According to SCAN, Sr$_2$TiFeO$_6$ (Fm$\bar{3}$m) (+3% [110] uniaxial strain) (remark: doubtful: the run may have ended in a false, metastable or unconverged electronic or spin state) has a magnetic moment of 0.27 μB/atom.

As measured, Fe (Im-3m) has a saturation moment per atom of 2.2 μB (bcc). According to PBEsol, α-iron has a magnetic moment of 2.14 μB/atom.

When unstrained FeCl2 (R-3m) is measured, the saturation moment per atom is 1.467 μB (single crystal, in a saturating field, 4.2 K, saturation magnetisation above the metamagnetic transition). According to PBE, iron(II) chloride (P4$_2$/mnm) ((001) biaxial strain, ε = -2.4%) (remark: not the ground state) has a magnetic moment of 1.33 μB/atom.

At the PBEsol level, MnFeRuNi5 (Pmm2) shows a magnetic moment of 0.93 μB/atom.

According to HSE06, V$_2$WMoS$_8$ (P$\bar{6}$m2) has a magnetic moment of 0.17 μB/atom.

According to PBE, YFe$_2$ZnP$_3$ (Cmcm) has a magnetic moment of 0.00 μB/atom.

At the PBEsol level, Mn$_2$NH (R$\bar{3}$m) (fixed Mn$_2$NF cell) shows a magnetic moment of 1.53 μB/atom.

Experimentally, unstrained FeBr2 (P-3m1) has a saturation moment per atom of 1.416 μB (in a saturating field, 4.2 K, magnetization above the metamagnetic transition at 3.15 T). At the rev-vdW-DF2 level, CdI2-type ferrous bromide (P$\bar{3}$m1) (-0.5% [11$\bar{2}$0] uniaxial strain) shows a magnetic moment of 1.33 μB/atom.

According to r2SCAN, AgCoV$_3$O$_8$ (Cm) has a magnetic moment of 0.39 μB/atom.

According to PBEsol, Sr2MnFeO6 (P4/mmm) (+0.75% biaxial strain in the (001) plane) has a magnetic moment of 0.66 μB/atom.

According to PBEsol, Fe2CoNi (P4/mmm) (+1.5% shear strain between [001] and [100]) has a magnetic moment of 1.94 μB/atom.

At the r2SCAN level, CsLiVO$_3$ (Cmcm) shows a magnetic moment of 0.17 μB/atom.

According to LDA, MoVS$_4$ (P$\bar{6}$m2) has a magnetic moment of 0.05 μB/atom.

At the WC level, ErCuSn (F-43m) (on the lattice of ErAuSn) shows a magnetic moment of 0.87 μB/atom.

At the rev-vdW-DF2 level, MnTiO$_2$Br$_2$ (Pmm2) (+1% [100] uniaxial strain) shows a magnetic moment of 0.83 μB/atom.

At the PBEsol level, MnFe$_6$Co (P4/mmm) ((001) biaxial strain, ε = -1%) shows a magnetic moment of 2.05 μB/atom.

At the PW91 level, tetragonal molybdenum dioxide shows a magnetic moment of 0.64 μB/atom.

At the HSE06 level, a sheet of CoMoS$_2$Se$_2$ (uniaxial ΔL/L$_0$ = -1.5% along the in-plane direction orthogonal to a shortest lattice vector) shows a magnetic moment of 0.17 μB/atom.

According to PBE+rVV10L, nickel(II) oxide (Cmce) (fixed SnO cell) has a magnetic moment of 1.00 μB/atom.

At the rev-vdW-DF2 level, MoReSe$_3$Te (P3m1) (P = 6 GPa) shows a magnetic moment of 0.05 μB/atom.

At the PBEsol level, FeNi$_2$Ge (P4/mmm) ((001) biaxial strain, ε = +1%) (remark: not the ground state) shows a magnetic moment of 0.59 μB/atom.

According to HSE06, a sheet of NdLaTe6 has a magnetic moment of 0.38 μB/atom.

According to PBE+U, FeIn$_2$O$_4$ (Imma) has a magnetic moment of 0.00 μB/atom.

At the PBE level, MnFe3Pt2Co2 (Pmmm) shows a magnetic moment of 1.87 μB/atom.